Calculated properties

compound  symmetry  case  theory  remark  result  experimental value
zinc metavanadate (ZnV2O6)  Amm2  (110) slab, thickness t = 3.7 Å  HISS  -  computed min. direct gap 5.008 eV  bulk ZnV2O6 (C2/m): smallest direct gap 2.6 eV (powder, diffuse reflectance)
Ba4Ga3Ge  Pmm2  -  r2SCAN+D3(BJ)  -  DOS within ~0.4 eV of EF 0.805 states/eV per atom  -
YPdSn  P31m  neutral Sn vacancy, 27-atom cell  r2SCAN  -  DOS within ~0.4 eV of EF 0.460 states/eV per atom  -
CsGeSb  Cmc21  -  PBEsol  -  V/N 35.1 Å3/atom  -
Ra2TeF2  I4/mmm  -  HSE06  -  V/N 29.2 Å3/atom  -
In2Ti2O7  C2/m  H substitutional on O (2-fold site), 1 out of 21  HSE06  -  computed width of the largest electronic gap close to EF 3.753 eV; computed energy gap between occupied and unoccupied states 0.581 eV; net spin magnetisation per cell 1 μB; largest single-site spin moment (m_max) 0.402 μB  -
WMo2Te6  P-6m2  neutral Te-site vacancy (site 1 of 3), 36-atom supercell, referenced to the pure elements  rev-vdW-DF2  -  energy of formation 2.85 eV  -
Nb2CoAl3  P6_3/mmc  -  WC  -  computed electronic band gap 0.00 eV  -
DyIr2Si2  I4/mmm  -  PBEsol  -  DOS within ~0.2 eV of EF 1.173 states/eV per atom; spin polarisation in the vicinity of the Fermi level -72.51 %; largest single-site spin moment (m_max) 4.708 μB  ordered moment 10 μB (for Dy, neutron diffraction and Mössbauer study)
Mg3Y3PdAuCu  P3  neutral Au self-interstitial, 27 atoms per supercell  HSE06  -  DOS within ~0.4 eV of EF 0.591 states/eV per atom  -
ordered ZnS0.5Se0.25Te0.25  I-4  neutral Li at an interstitial site, 32 atoms per supercell  PBEsol  -  computed width of the largest electronic gap close to EF 1.425 eV; computed energy gap between occupied and unoccupied states 0.000 eV  -
CaRuFeP2  I-4m2  -  v2-sregTM  -  DOS within ~0.4 eV of EF 0.429 states/eV per atom  -
ordered Ga0.5Al0.5As0.5Sb0.5  R3m  -  PBEsol  without LO-TO splitting  highest phonon wavenumber at q = 0 (without LO–TO splitting) 358 cm^-1  -
RbTl2InBr4  P2/m  neutral Tl-on-Br antisite (next to 1 In, 2 Rb and 3 Tl), 32-atom supercell, referenced to the pure elements  mBEEF  doubtful: it includes the strain energy of another functional's geometry  energy of formation 4.32 eV  -
ScNiAl4  P2_1/m  -  LDA  -  DOS within ~0.4 eV of EF 0.338 states/eV per atom  -
Sn2BiSbSe4S  Cm  -  PBEsol  -  V/N 27.5 Å3/atom  -
Mg3Zn8Ga  Cm  neutral Mg-site vacancy (next to 1 Ga, 3 Mg and 12 Zn), 36 atoms per supercell  r2SCAN  -  avg. 1NN radial relaxation around the defect (+ outward, − inward) -0.034 Å; maximum host-atom displacement 0.133 Å  -
alpha-ditantalum carbide  P-3m1  Ce substitutional on Ta, 1 out of 18  HISS  -  DOS within ~0.4 eV of EF 0.218 states/eV per atom  -
BaMg2S3  Immm  (010) slab, thickness t = 10.3 Å  GAM  doubtful: it includes the strain energy of another functional's geometry  γ_surf 0.36 J/m²  -
BeHg2S3  Cmc2_1  -  r2SCAN  -  conduction-band effective mass 0.16 m_0  -
Ra2TeH2  I4/mmm  (101) slab, thickness t = 8.5 Å  HSEsol  doubtful: it includes the strain energy of another functional's geometry  γ_surf 0.46 J/m²  -
Ru2CoCu4Al  R3m  Pd substitutional on Ru (next to 3 Al, 1 Co, 7 Cu and 3 Ru), 1 out of 8  AM05  doubtful: it includes the strain energy of another functional's geometry  energy of substitution -1.10 eV  -
BaAuZn2Si  I4mm  Cd substitutional on Zn, 1 out of 10  HSE06  -  energy of substitution 0.08 eV  -
Fe2Co3Ge  P-3m1  -  r2SCAN  doubtful: it includes the strain energy of another functional's geometry  heat of formation -0.21 eV atom⁻¹  -
SrCu2O3  Cmmm  -  HSEsol  -  DOS within ~0.4 eV of EF 0.235 states/eV per atom  -
BeZnMg6S8  Amm2  -  PET-OMat-S+D3(BJ) (machine-learned potential)  -  bulk modulus B0 65 GPa  -
Ga3Al2N2As3  R3m  (11-20) slab, thickness t = 7.3 Å  LDA  -  ionization energy 5.21 eV  -
Al6N4PSb  Cm  neutral N-site vacancy (site 3 of 4), 24 atoms per supercell  PBEsol  doubtful: it relaxed to a cell whose proportions differ from the given one's by over 8%  DOS within ~0.4 eV of EF 0.165 states/eV per atom  -
RuPt  P4/mmm  -  vdW-DF-cx  doubtful: it includes the strain energy of another functional's geometry  heat of formation 0.07 eV atom⁻¹  -
NiGeP3  Cc  (010) slab, thickness t = 10.6 Å  HISS  -  work function Φ 4.76 eV  -
Sc5Si3  P63/mcm  neutral Sc vacancy (8-fold site), 32-atom cell  LDA  -  DOS within ~0.4 eV of EF 0.705 states/eV per atom  -
Sr2ZnO3  Pnma  Br substitutional on O (site 1 of 3), 1 out of 24  PBEsol  -  computed width of the largest electronic gap close to EF 2.500 eV; computed energy gap between occupied and unoccupied states 0.000 eV  -